| formula | space group | case | method | remark | result | experimental value |
|---|---|---|---|---|---|---|
| Cu2CdSiS3Te | Cm | - | DFT-HSE06 | - | atomic volume 21.5 Å³/atom | - |
| La3Si2 | P4/mbm | - | DFT-HSE06 | - | E_form -0.72 eV atom⁻¹ | - |
| α-YPS | - | -1% uniaxial deformation along [001] | DFT-PBEsol | - | strain energy 0.592 meV per atom; σ (uniaxial, tension positive) -1.542 GPa | - |
| Ta2IrAl5 | C2/m | - | r2SCAN+D3(BJ)-ATM | - | E_form -0.31 eV atom⁻¹ | - |
| Fe4PdAl5 | P4/mmm | - | DFT-PBEsol | - | atomic volume 12.0 Å³/atom | - |
| La8Cu2Ag | C2/m | using the La8Au2Ag cell parameters | DFT-r2SCAN | - | calculated energy band gap 0.00 eV | - |
| Co3Ni7 | Amm2 | - | DFT (LDA) | - | density of states within about 0.2 eV of the Fermi energy 1.304 states/eV per atom; spin polarisation near the Fermi level -75.02 %; maximum local spin moment 1.596 μ_B | - |
| In5N2Sb3 | Imm2 | - | PET-OMAD-S (machine-learned potential) | - | lowest zone-center optical phonon frequency (negative if imaginary) 31.19 cm^-1 | - |
| As4Se2S3 | C2/c | - | DFT (LDA) | doubtful | hole effective mass mh* harmonically averaged over directions 0.594 m0 | - |
| Fr3KBr4 | Cmmm | +3% uniaxial deformation along [010] | v2-sregTM | doubtful | hole effective mass mh* harmonically averaged over directions 1.509 m0 | - |
| rock-salt LaSb | Fm-3m | - | optB86b-vdW | - | calculated energy band gap 0.00 eV | band gap = 0 eV (NaCl type, a metal, no gap) |
| Mg2SOCl2 | C2 | - | rev-vdW-DF2 | - | E_form -1.69 eV atom⁻¹ | - |
| MnGe4S5 | I4 | - | PBEsol+DMFT | not the ground state | largest persistent d-electron local moment in the paramagnet 4.737 μ_B; maximum short-time (τ = 0) d-shell moment 4.766 μ_B | - |
| Na2BaBe2F8 | R-3m | - | SG4 | doubtful: it includes the strain energy of another functional's geometry | E_form -3.19 eV atom⁻¹ | - |
| PbS2 (lead disulfide) | P21/c | - | rVV10 | - | atomic volume 26.6 Å³/atom | - |
| Ba4Zn2N2AsP | Pm | - | DFT-HSE06 | - | density ρ 5.274 g cm⁻³; average nearest-neighbor distance 2.349 angstrom; a-axis length 7.135 angstrom; lattice constant b 4.146 angstrom; length of lattice vector c 9.130 angstrom; lattice angle β of the conventional cell 108.4 ° | - |
| ordered Mg0.5Zn0.5O | P3m1 | +1.5% uniaxial deformation along [11-20] | LDA+U | - | calculated lowest direct bandgap 2.400 eV | Mg0.5Zn0.5O (alloy, P63mc): band gap = 4.5 eV (film) |
| Ba2ZnS3 | Pnma | +0.8% biaxial strain in the (001) plane | DFT-HSE06 | - | calculated lowest direct bandgap 2.926 eV; hole effective mass mh* harmonically averaged over directions 0.763 m0; strain energy 0.874 meV per atom; mean in-plane stress σ∥ (positive = tensile) 0.644 GPa | unstrained Ba2ZnS3 (Pnma): band gap = 3.18 eV (powder, optical absorption spectrum) |
| GePbC | I41md | - | DFT (LDA) | - | lowest zone-center optical phonon frequency (negative if imaginary) -70.74 cm^-1 | - |
| InPbSb | P63mc | - | DFT-r2SCAN | - | atomic volume 31.8 Å³/atom | - |
| BaNiCu2 | R3m | (0001)-plane biaxial strain: -1% | DFT-PBEsol | - | atomic volume 19.6 Å³/atom | - |
| Cs2YbBrCl3 | C2/m | - | DFT-HSE06 | 4f levels left out | calculated energy band gap 6.05 eV | - |
| CeAu2Ga2 | I4/mmm | on the lattice of CeAu2Si2 | DFT-PBEsol | - | spin polarisation near the Fermi level 51.57 % | - |
| Ba5As3 | P63/mcm | +1.5% biaxial strain in the (0001) plane | DFT-r2SCAN | - | a-axis length 9.652 angstrom; length of lattice vector c 7.621 angstrom; density ρ 4.923 g cm⁻³; average nearest-neighbor distance 3.373 angstrom; shortest As–X distance (X in the first shell) 3.316 angstrom; maximum first-shell bond length around arsenic 3.542 angstrom | - |
| Cu6TaVTe8 | P-4m2 | - | DFT-HSE06 | - | atomic volume 26.9 Å³/atom | - |
| Au2GaSn2 | Cmc21 | - | DFT-PBEsol | - | density of states within about 0.2 eV of the Fermi energy 0.260 states/eV per atom; Hill-averaged shear modulus GH 19.08 GPa; aggregate Young's modulus Y (VRH) 52.57 GPa; νH 0.378; speed of sound (longitudinal, polycrystalline) 3.143 km s⁻¹; transverse elastic wave velocity in the polycrystal 1.393 km s⁻¹ | - |
| HfPt2S3Se3 | P3m1 | - | DD-RSH-CAM+SOC | - | calculated energy band gap 0.56 eV | - |
| Fe7Ni | Pmmm | (100)-plane biaxial strain: +1% | DFT-PBEsol | - | a-axis length 2.771 angstrom; lattice constant b 3.993 angstrom; length of lattice vector c 7.999 angstrom; density ρ 8.436 g cm⁻³; average nearest-neighbor distance 2.424 angstrom; shortest Ni–X distance (X in the first shell) 2.430 angstrom | - |
| C12H30I4N2 | C2/m | P = 3 GPa | DFT-r2SCAN | - | atomic volume 9.6 Å³/atom | C12H30I4N2 (C2/m) at ambient pressure: volume = 11.72 Å³/atom (295 K, diffraction) |
| RuCo2Ni | Cm | - | DFT-PBEsol | - | density of states within about 0.2 eV of the Fermi energy 1.465 states/eV per atom; average electron speed at the Fermi level 2.413 10⁵ m/s; spin polarisation near the Fermi level -7.19 %; maximum local spin moment 1.275 μ_B | - |
| Co4CuPt3 | Cm | - | PBEsol+DMFT | - | largest persistent d-electron local moment in the paramagnet 1.386 μ_B; maximum short-time (τ = 0) d-shell moment 1.809 μ_B; ratio of the quasiparticle effective mass to the band mass 2.766 | - |
| Pd5In | Cmmm | - | DFT-r2SCAN | - | maximum first-shell bond length around palladium 2.825 angstrom | - |